Simulation summary

HSE12s predicts that Pt3Ag2Cu in P-3m1 (+2% uniaxial strain along [11-20], other dimensions held) has a calculated E_gap of 0.00 eV. HSE06 predicts that gallium niobate in I-4, no. 82 has a calculated E_gap of 6.59 eV. r2SCAN+rVV10 predicts that Ga9NAs8 in P31m, no. 157 (+1.6% (10-10) biaxial strain) has a calculated E_gap of 0.00 eV. GW (G₀W₀@PBEsol) gives NaCl-type scandium monoselenide (-1% (001) biaxial strain) a calculated E_gap of 0.00 eV. rev-vdW-DF2 predicts that Al2NP in R3m, no. 160 has a calculated E_gap of 0.00 eV. In experiments on GaTe (P63/mmc), the smallest direct gap is 1.45 eV (film, optical transmission). rVV10 gives hexagonal GaTe in P63/mmc (-2.4% uniaxial strain along [1-100]) a calculated E_gap of 0.00 eV. CAM-B3LYP predicts that Mg2SnSiAs4 in I-4 has a calculated E_gap of 4.26 eV. HSE03+SOC predicts that Pt3Ru3GeSi2 in P-62m has a calculated E_gap of 0.00 eV.